1. low-temperature covellite (copper(II) sulfide): DFT-r2SCAN (remark: without LO-TO splitting) highest-frequency Γ mode without LO–TO splitting 450 cm⁻¹ [measured: CuS (P63/mmc): highest zone-centre phonon = 475 cm⁻¹ (film, Raman spectroscopy)]
2. BaSi₇P₁₀ (P1, no. 1), p-type carriers: r2SCAN with spin–orbit coupling (remark: The undoped crystal's own electrons and holes change the coefficient by 10 μV/K or more up to 10¹⁸ per cm³ at 900 K, and the second set's often at heavier doping and lower temperature too. Those values hang on the gap, and on giving electrons and holes the same relaxation time. r2SCAN usually makes a gap too narrow. HSE06 gives these bands a gap of 1.38 eV) S (600 K, doping 1e+18 cm⁻³) 671 uV/K, S (600 K, doping 1e+19 cm⁻³) 473 uV/K, S (600 K, doping 1e+20 cm⁻³) 276 uV/K, S (600 K, doping 1e+21 cm⁻³) 87 uV/K